Simulation summary

crystal  space group  theory  V/N [A^3/atom]  measured
MnCo2GaC  P4/mmm  r2SCAN  11.1  -
NiGe3P4  I-42m  r2SCAN  18.8  -
Ti$_3$CoAl$_3$Si$_2$  P$\bar{6}$2m  r2SCAN  14.6  -
Cu$_3$ZnCo$_4$O$_{12}$  Im$\bar{3}$  r²SCAN+U  8.7  -
RbIn2NpI6  R3  r²SCAN+rVV10  47.0  -
BaCo$_2$V$_2$O$_8$ (barium cobalt vanadate)  R$\bar{3}$  r²SCAN+U  12.9  BaCo2V2O8 (I41/acd): volume = 12.53 Å³/atom (diffraction)
Rb$_3$La$_3$PuO$_8$  R$\bar{3}$m  r2SCAN  20.6  -
Ce$_2$AmBi$_3$  P$\bar{3}$m1  r²SCAN+rVV10  34.6  -
Gd$_2$Ni$_2$Cu  Immm  r2SCAN  18.0  -
OsSe$_2$Br$_{12}$  C2/m  r²SCAN+rVV10  30.5  -
Cs2PaW3O12  R-3m  r2SCAN  16.5  -
TlAgRuF$_6$  C2  r2SCAN  18.1  -
C$_{14}$H$_{12}$ClNO$_3$  P$\bar{1}$  r²SCAN+rVV10  9.5  -
TaW$_5$Mo$_3$  P$\bar{1}$  r2SCAN  16.0  -
NaYZn2F8  I422  r2SCAN  12.3  -
NaYb(BH4)4  C2/c  r2SCAN  10.1  NaYb(BH4)4 (Cmcm): volume = 10.47 Å³/atom (293 K, diffraction)
CuFe2Se4  Fd-3m  r2SCAN  19.6  -
In$_3$Sn  Immm  r2SCAN  26.8  -
Ca$_6$Al$_2$N  I4/mmm  r2SCAN  27.4  -
YCoAs2  P4/nmm  r2SCAN  18.2  -
RbBa$_2$Mg$_2$F$_9$  R3m  r2SCAN  14.4  -
RbAgSeCl6  P312  r²SCAN+rVV10  30.3  -
Ho$_2$RhIn$_8$  P4/mmm  r2SCAN  23.2  -
Rb$_3$ThU$_2$O$_9$  P3m1  r²SCAN+U  16.9  -